- pyrite-type PdSe₂, ε_biax = -0.8% in the (111) plane: r2SCAN+rVV10 DOS near EF (about ±0.4 eV) 0.546 states/eV per atom
- monoclinic BAl₂AsSb₂ in Cm: PBEsol (remark: doubtful: the gap is so narrow that the bands may be inverted) direction-averaged hole mass mh (harmonic mean) 0.183 mₑ
- Li2Sr6SbAsO12 in R-3, -0.8% biaxial strain in the (11-20) plane: r2SCAN strain-induced change in total energy 1.114 meV/atom, mean biaxial stress (tension positive) -1.675 GPa
- monoclinic Y₂GeSnO₇ in Cm, ε_biax = -2.25% in the (010) plane: optB88-vdW (remark: doubtful) direction-averaged hole mass mh (harmonic mean) 2.401 mₑ
- rhombohedral InFeNiO₄ in R3m: PBE formation energy -1.12 eV per atom
- FePd6Au in P4/mmm: PW91 DOS near EF (about ±0.2 eV) 0.993 states/eV per atom, spin polarization P close to the Fermi level -29.74 %, largest atomic spin magnetic moment 3.354 Bohr magnetons
- orthorhombic Cu₄Ag₂GaSn in Amm2, ε_biax = +1% in the (010) plane: r2SCAN lattice constant a 4.326 Å, b-axis lattice constant 6.118 Å, c lattice constant 8.966 Å, density 9.214 g/cm^3, mean distance to the closest neighbouring atom 2.601 Å, shortest center-to-vertex distance in the Ag coordination polyhedron 2.596 Å
- monoclinic Ni₃Cu₃Sn₂ in Pm, uniaxial [100] strain of -1%: r2SCAN mean atomic volume 13.1 Å³/atom
- graphite (C) in P6₃/mmc, ε_biax = +1% in the (0001) plane: rev-vdW-DF2 mean atomic volume 8.9 Å³/atom [expt.: unstrained C (P63/mmc): volume 8.82 Å³/atom (diffraction)]
- tetragonal Pb₂HfTiO₆ in I4mm, pressure: 5 GPa: r2SCAN mean atomic volume 12.9 Å³/atom
- trigonal ordered WS₁.₅Te₀.₅ in P3m1, uniaxial [11̄00] strain of -2.4%: SevenNet-l3i5+D3(BJ) (machine-learned potential) mean atomic volume 18.9 Å³/atom
- NbWSe3Te in P3m1, -1.5% biaxial strain in the (0001) plane: PBE+D3(BJ) out-of-plane strain normal to (0001) 0.721 %
- SnPt₄Se₁₀, isolated sheet, +1% equibiaxial in-plane strain: PBE strain-induced change in total energy 2.296 meV/atom, avg. in-plane σ2D (tension > 0) 0.874 N/m
- tetragonal La₃Si₂ in P4/mbm, ε_biax = -2.4% in the (001) plane: r2SCAN DOS near EF (about ±0.2 eV) 0.986 states/eV per atom, strain-induced change in total energy 13.69 meV/atom, mean biaxial stress (tension positive) -3.247 GPa
- monoclinic HfZrTi₂O₈ in C2/m: PBEsol calculated electronic band gap 2.11 eV
- trigonal ordered Hg₀.₅Zn₀.₅S in P3m1: LDA (remark: doubtful: it includes the strain energy of another functional's geometry) formation energy -0.54 eV per atom
- trigonal Cd₃Zn₃S₅Se in P3m1: Stillinger-Weber (force field) B0 74 GPa
- monoclinic Sr₃FeGe₂O₈ in C2/c: r2SCAN net magnetic moment μ 0.29 μB/atom
- monoclinic Si₅C₃Ge₂ in Cm: GFN1-xTB (tight binding) (remark: doubtful: this method may have relaxed the cell to another structure than the given one) DOS near EF (about ±0.2 eV) 0.270 states/eV per atom
- orthorhombic NaLuTi₂O₆ in Amm2: AM05 (remark: doubtful) average electron effective mass 1.88 mₑ
- orthorhombic ordered W₀.₅Mo₀.₅ in Cmmm, ε_biax = -2% in the (100) plane: r2SCAN DOS at the Fermi level 0.476 states/eV per atom, mean Fermi speed 8.630 10⁵ m/s
- CdZn3O4 in Pm, +1.5% biaxial strain in the (001) plane: PBE calculated direct band gap 0.275 eV [expt.: CdZn3O4 (alloy, P63mc): band gap 2.46 eV (film, near-band-edge luminescence)]
- trigonal HfZrSSe₃ in P3m1, ε_biax = -1.5% in the (0001) plane: PBE+D3(BJ) calculated electronic band gap 0.00 eV
- Ta3Ge2Si in P-3m1: PBEsol DOS near EF (about ±0.2 eV) 0.655 states/eV per atom
- tetragonal LaPbAlNbO₆ in P4/nmm: optB86b-vdW DOS near EF (about ±0.4 eV) 0.259 states/eV per atom
- tetragonal SiO₂ in I4₁/amd: rigid-ion Morse (force field) (remark: doubtful: it relaxed to a cell whose proportions differ from the given one's by over 8%) energy relative to the P41212 phase 213.6 meV/atom
- tetragonal RbAg₃BrICl₂ in P4/mmm: PBEsol formation energy -0.60 eV per atom
- Sn3Ge4Te7 in C2/m: PET-MAD-S 1.6 (machine-learned potential) softest optical mode frequency at q = 0 (negative if unstable) -70.51 cm-1
- LaGaGe in P-6m2: MACE-MPA-0 (machine-learned potential) C44 55.17 GPa, ν (Hill average) 0.237, vL (polycrystal) 4.335 km/s, polycrystalline shear wave velocity 2.544 km/s, Debye temperature (elastic) 293.3 K
- orthorhombic Mn₃CuAu₂Sn₂ in Amm2, uniaxial [100] strain of -1%: vdW-DF-C09 mean atomic volume 16.0 Å³/atom
- trigonal Y₂O₂Se in P3̄m1, uniaxial [0001] strain of +1%: PBE calculated direct band gap 2.394 eV
- Ti2WCN2 in P3m1: PBEsol density 9.134 g/cm^3, mean distance to the closest neighbouring atom 2.114 Å, lattice constant a 3.005 Å, c lattice constant 7.428 Å, avg. NN distance at the W site (6 neighbors) 2.160 Å